Calculated properties

When the (110) surface plane of HfZn (space group No. 221) is calculated with r2SCAN meta-GGA, the surface formation energy is 2.0 J/m^2.

We ran DFT (PBEsol) on NiAs-type NiBi (space group P63/mmc) and found that its cell volume per atom is 19 Å³ per atom.

We ran r2SCAN meta-GGA on ZrTa2C2 (space group R-3m) and found that its net spin moment is 0.0 Bohr magnetons per atom.

When PrNb2Ir2 (space group No. 139) is calculated with DFT (PBEsol), the formation energy is -0.5 eV per atom.

When the (112) surface of DyRhGa5 (space group P4/mmm) is calculated with RPBE, the DFT-RPBE adsorption energy E_ads of H is -0.12 eV, the ΔE_OH* (RPBE) is -0.76 eV and the RPBE adsorption energy difference ΔE_H − ΔE_OH is 0.64 eV.

We ran r2SCAN+D4 on Nb3WSe8 (space group Cm) and found that its bulk modulus is 43 GPa.

When Ga2SiTe (space group No. 122) is calculated with HSE06+D3, the cell volume per atom is 25 Å³ per atom.

When YRhZn2 (space group No. 63) is calculated with r2SCAN meta-GGA, the crystallographic density Dx is 7.53 g cm⁻³, the signed distance to the hull of all other phases (positive above) is 46 meV per atom, the cohesive energy of the solid is 3.72 eV per atom and the electronic DOS g(EF) is 0.53 per eV per atom.

When Ag3Sn4Se8 (space group No. 12) is calculated with r2SCAN meta-GGA, the formation energy is -0.3 eV per atom.

We ran r2SCAN+U+rVV10 on Cs3Fe2Cl9 (space group P-3m1) and found that its bulk modulus is 21 GPa.

When Hf4CuGe4 (space group No. 12) is calculated with r2SCAN meta-GGA, the bulk modulus is 144 GPa.

When the (312) surface of Zn5Se4S (space group I-4) is calculated with r2SCAN meta-GGA, the surface formation energy is 0.5 J/m^2.

We ran r2SCAN0 on SrCaZr7O16 (space group R3) and found that its calculated band gap is 6.8 eV.

We ran r2SCAN meta-GGA on C15b HfNi5 and found that its net spin moment is 0.2 Bohr magnetons per atom.

When BaAs2Se4 (space group P21/c) is calculated with HSE06 hybrid DFT, the calculated band gap is 1.7 eV.

When the (112) surface plane of Zr5Au3 (space group No. 123) is calculated with r2SCAN meta-GGA (remark: perhaps lowered by a distortion), the surface formation energy is 1.7 J/m^2.

We ran r2SCAN meta-GGA on CrB-type NbB and found that its crystallographic density Dx is 7.54 g cm⁻³, its cohesive energy of the solid is 7.16 eV per atom and its electronic DOS g(EF) is 0.233 per eV per atom. Measurements on it find a density of 7.5 g/cm³.

When the (010) surface plane of La2IrO6 (space group No. 19) is calculated with r2SCAN meta-GGA, the surface formation energy is 0.9 J/m^2.

We ran r2SCAN+U+rVV10 on LaVO3 (space group No. 62) and found that its largest atom-resolved magnetic moment is 1.49 Bohr magnetons, its magnetic polarization J is 0.00 T and its min(E_non-FM) − EFM is -25 meV per magnetic atom. Measurements on it find an ordered moment of 1.3 μB (for V, roughly, by neutron scattering).

When Ti3Ga2C2 (space group R-3m) is calculated with r2SCAN meta-GGA, the net spin moment is 0.0 Bohr magnetons per atom.

We ran r2SCAN meta-GGA on TlIn5S7 (space group No. 11) and found that its crystallographic density Dx is 5.41 g cm⁻³, its signed distance to the hull of all other phases (positive above) is -6 meV per atom and its cohesive energy of the solid is 3.41 eV per atom.

We ran r2SCAN meta-GGA on ThFe2Al (space group No. 51) and found that its net spin moment is 0.0 Bohr magnetons per atom.

When HgGa4As4S (space group No. 160) is calculated with r2SCAN meta-GGA, the cell volume per atom is 23 Å³ per atom.

We ran r2SCAN meta-GGA on Pr2Pt3 (space group No. 64) and found that its shear elastic modulus is 35 GPa and its E is 97 GPa.

When epsilon1-Cu3Ge (space group No. 59) is calculated with r2SCAN+rVV10, the bulk modulus is 151 GPa.

When the (001) surface plane of Mn2Te3O8 (space group No. 15) is calculated with r2SCAN+U, the surface formation energy is 0.4 J/m^2.

When Cu2HgSnTe2S2 (space group Fmm2) is calculated with r2SCAN+rVV10, the crystallographic density Dx is 6.31 g cm⁻³, the signed distance to the hull of all other phases (positive above) is 78 meV per atom and the cohesive energy of the solid is 3.18 eV per atom.

When SrTm2O4 (space group No. 62) is calculated with HSE06 hybrid DFT (remark: without spin-orbit coupling), the electron complexity factor (HSE06) is 1.1, the effective mass m* of electrons along the axis of smallest mass from the HSE06 hybrid functional is 0.46 m_0, the effective mass m* of electrons along the axis of largest mass from the HSE06 hybrid functional is 1.18 m_0, the smallest HSE06 direct gap between the first and second conduction bands near the band edge is 0.48 eV, the assured Fermi surface complexity factor for electrons from HSE06 is 1.1 and the assured HSE06 electron DOS effective mass is 0.74 m_0.

When AuRhTe4 (space group No. 10) is calculated with r2SCAN+rVV10, the crystallographic density Dx is 8.47 g cm⁻³, the signed distance to the hull of all other phases (positive above) is -18 meV per atom, the cohesive energy of the solid is 3.54 eV per atom and the electronic DOS g(EF) is 0.22 per eV per atom.

When NiAs-type ScTe (space group No. 194) is calculated with r2SCAN+rVV10, the crystallographic density Dx is 5.66 g cm⁻³, the signed distance to the hull of all other phases (positive above) is -16 meV per atom, the cohesive energy of the solid is 4.72 eV per atom and the electronic DOS g(EF) is 0.68 per eV per atom. Experimentally, ScTe (P63/mmc) has a density of 5.65 g/cm³ (hexagonal, 298 K).

We ran r2SCAN meta-GGA on FePt3Be2 (space group No. 123) and found that its largest atom-resolved magnetic moment is 3.33 Bohr magnetons, its magnetic polarization J is 0.58 T, its abs(P(EF)) is 28 % and its min(E_non-FM) − EFM is 4 meV per magnetic atom.

We ran r2SCAN+U+rVV10 on LuWO4 (space group No. 13) and found that its formation energy is -3.0 eV per atom.